- CaPdSn intermetallic (Pnma, orthorhombic): r²SCAN formation energy -0.84 eV/atom
- Pr5CoSb2 (Pnma): r²SCAN+rVV10 formation energy -0.78 eV/atom
- Pt3Ga intermetallic (P4/mbm, tetragonal): r²SCAN formation energy -0.48 eV/atom; vs measured: Pt3Ga (Pm-3m): formation enthalpy -165 kJ/mol (powder, direct synthesis calorimetry at 1373 K)
- layered perovskite TiLaNaO4: HSE06 formation energy -3.09 eV/atom
- SrBi2O4 (strontium bismuth oxide) (C2/m, monoclinic): r²SCAN+rVV10 formation energy -1.90 eV/atom
- elpasolite SmNaCs2F6: r²SCAN formation energy -3.56 eV/atom
- MgGa2SnN4 (magnesium gallium tin nitride) (I-42m, tetragonal): r²SCAN+rVV10 formation energy -0.59 eV/atom
- MnSnI4 (manganese tin iodide) (P2/c, monoclinic): r²SCAN+rVV10 formation energy -0.66 eV/atom
- LiVF6 (lithium vanadium fluoride) (C2/m, monoclinic): r²SCAN formation energy -3.04 eV/atom
- Gd6FeBi2 intermetallic (P-62m, hexagonal): r²SCAN formation energy -0.55 eV/atom
- BiTeO4 (Cc, monoclinic): r²SCAN+rVV10 formation energy -1.30 eV/atom
- Sr7Nb6O21 (strontium niobium oxide) (R-3, rhombohedral): PBEsol formation energy -3.00 eV/atom